{"formula": "AlHgAgI6", "sg": "Fdd2", "xc": "r²SCAN+D4", "formation energy [eV/atom]": -0.52}
{"formula": "Sr2H2S3O12", "sg": "C2/c", "xc": "r²SCAN+rVV10", "calculated least direct gap [eV]": 6.65}
{"formula": "MoTaC2", "sg": "R-3m", "xc": "r²SCAN", "formation energy [eV/atom]": -0.27}
{"formula": "CrSO4Cl", "sg": "C2/c", "xc": "r²SCAN+U", "largest atomic moment [μB]": 2.45, "magnetisation [T]": 0.00, "lead of parallel spins over the best other order [meV per magnetic atom]": -0.6}
{"formula": "VMnRb2O4", "sg": "I-4", "xc": "r²SCAN", "volume [Å³/atom]": 17.0}
{"formula": "Cd3MgNaP3", "sg": "P2_1/m", "xc": "r²SCAN", "formation energy [eV/atom]": -0.41}
{"formula": "NaCa2N6", "sg": "I4/mmm", "xc": "r²SCAN+rVV10", "formation energy [eV/atom]": -0.50}
{"formula": "Fe2YGe2", "sg": "I4/mmm", "xc": "r²SCAN", "net magnetic moment [μB/atom]": 1.05}
{"formula": "CoO2", "sg": "Pnnm", "xc": "r²SCAN+U+rVV10", "largest atomic moment [μB]": 0.36, "magnetisation [T]": 0.47, "size of the spin polarisation at Fermi level [%]": 100, "lead of parallel spins over the best other order [meV per magnetic atom]": 27.2}
{"formula": "BrClO4", "sg": "P2_1", "xc": "HSE06+D3", "volume [Å³/atom]": 18.0}
{"formula": "D03 Fe3Ge", "xc": "r²SCAN", "net magnetic moment [μB/atom]": 1.79, "measured": "saturation moment per atom = 1.323 μB (saturation magnetisation)"}
{"formula": "K2GeAs2", "sg": "Ibam", "xc": "r²SCAN+rVV10", "net magnetic moment [μB/atom]": 0.00}